First-principles data

A (101̄0)-oriented surface of CoAuSn₆ (space group R3̄) (9.1 Å thick film) was studied in PBEsol (remark: doubtful: the cells may differ in a second way, such as a distortion that only some of them made, so their differences needn't come from the stated change), where its vacuum work function equals 4.1 eV.
A neutral Si vacancy (site 11 of 11) in ordered Ge₀.₅Si₅.₅C (space group Cm) (supercell of 28 atoms) was studied in PBEsol, where its density of states within about 0.4 eV of the Fermi energy equals 0.182 states/eV per atom.
Within r2SCAN, a (101)-oriented surface of θ-Al₂Cu (7.5 Å thick film) is found to have a mean nearest-neighbour distance of 2.478 angstrom, a separation of the film's two opposite outermost atomic planes of 6.163 angstrom and a smallest interatomic separation of 2.419 angstrom.
Cr₃W₂ (space group C2/m) was studied in HSE06, where its calculated band-gap energy equals 0.0 eV.
Cl substituting for S (next to 3 Sn) in WSn3S4Se4 (space group R3m) (1 in 8) was studied in TM (remark: doubtful: the average over energy may be far from the value at the Fermi level itself, and can even change the other way), where its density of states within about 0.4 eV of the Fermi energy equals 0.362 states/eV per atom.
P substituting for O (site 4 of 4) in BaCaC2O6 (space group P21/m) (1 in 24) was studied in PBEsol (remark: doubtful: the cell isn't fully relaxed), where its cell spin magnetic moment equals 1 μB and its maximum atom-resolved spin moment equals 0.221 μB.
Within r2SCAN, Li2WO4 (space group R-3) is found to have an average electronic part of the relative permittivity of 2.697, a directionally averaged long-wavelength refractive index of 1.642 and a signed birefringence (nε − nω) of 0.002. In experiments on it, the refractive index is 1.658 (powder, at 589 nm, in the basal plane, grain immersion).
Within r2SCAN, Nb₂O₃ (space group C2/c) is found to have a unit cell dimension a of 9.343 angstrom, a length of lattice vector b of 5.236 angstrom, a length of lattice vector c of 5.179 angstrom and a β angle of the conventional unit cell of 116.9 degrees.
A (110)-oriented surface of MgLa₂O₄ (space group Cmce) (5.0 Å thick film) was studied in WC, where its valence band maximum below the vacuum level equals 4.2 eV.
Within PBEsol, Rb₂LiCrBr₆ (space group P3̄m1) is found to have a maximum atom-resolved spin moment of 2.858 μB.
Within r2SCAN, NbNi3 (space group R-3m) is found to have a formation energy per atom of -0.2 eV per atom. In experiments on NbNi3 (Pmmn), the formation enthalpy is -130 kJ/mol (give or take 0.049, by calorimetry).
Te on the Ga site (site 1 of 2) in monoclinic Ga₂S₃ (space group Cc) (1 out of 24) was studied in r2SCAN, where its cell spin magnetic moment equals 1 μB and its maximum atom-resolved spin moment equals 0.248 μB.